Computed values

r²SCAN+rVV10 run on tetragonal Bi₂SnSr [P4/mmm] finished: CIE 1976 lightness = 90, redness (a*) = -1, yellowness (b*) = 4, C* (CIELAB color) = 4
r2SCAN run on triclinic SnY₁₂Si₄S₂₈ [P1] finished: conduction-band effective mass at 9° from the a axis = 2.5 m₀, effective electron mass at 2° to the ab-plane normal = 2.7 m₀, effective electron mass along a direction 8° from [010] = 8.0 m₀
r2SCAN run on cubic BiAgLi₂ [F4̄3m] finished: reflectivity at 450 nm = 41 %, reflectivity at 550 nm = 38 %, reflectivity at 633 nm = 40 %, reflectivity at 650 nm = 41 %
HSE06 run on β-GaCuO₂ finished: theoretical bandgap energy = 1.56 eV [measured: band gap 1.47 eV (powder, diffuse reflectance absorption edge)]
r²SCAN+rVV10 run on monoclinic CdGeI₄ [C2/m] finished: band center ε_5p − E_VBM of occupied I states = -1.99 eV
r2SCAN run on monoclinic CrPr₂O₆ [C2/c] finished: d_NN(Cr–O) = 1.63 Å, d_NN(Pr–O) = 2.37 Å
r2SCAN run on hexagonal AuAgLa₂Si₂ [P6̄m2] finished: elastic stiffness constant C11 = 171 GPa, elastic stiffness constant C12 = 58.6 GPa, elastic stiffness constant C13 = 60.1 GPa, elastic stiffness constant C33 = 106 GPa, elastic stiffness constant C44 = 42.3 GPa
r²SCAN shifted to the HSE06 gap run on orthorhombic ZrPbO₃ [Pba2] finished: n_∞ = 2.29, optical dielectric constant = 5.23, RI at 589 nm = 2.36, long-wavelength refractive-index anisotropy = 0.018, Δn at 589 nm = 0.022, Abbe's number = 23 [measured: ZrPbO3 (Pbam): refractive index 2.16 (at 589 nm, least principal value), electronic permittivity 4.8]
r2SCAN run on rhombohedral Al₃Pd₄Ti [R3̄m] finished: electric field gradient (EFG) V_zz at titanium nuclei = 1.61 ×10²¹ V/m², EFG asymmetry parameter η at the Ti site = 0.00, size of the Ti NMR quadrupolar coupling C_Q = 9.61 MHz, position of the highest-frequency peak in the titanium NQR spectrum = 2.06 MHz
HSE06 run on monoclinic HoDy₂Rb₃O₆ [C2/m] (remark: 4f levels left out) finished: theoretical bandgap energy = 5.08 eV
r2SCAN run on hexagonal CrZrGe [P6̄2m] finished: E_form = -0.54 eV/atom
r²SCAN+rVV10 run on monoclinic C₆H₁₃NO₄ [P2/c] finished: shear elastic modulus = 7.8 GPa, Young's modulus E = 20.0 GPa, Poisson's ratio ν = 0.28, ρ = 1.26 g/cm3, bulk modulus B = 11.0 GPa, elastic anisotropy (universal index) = 12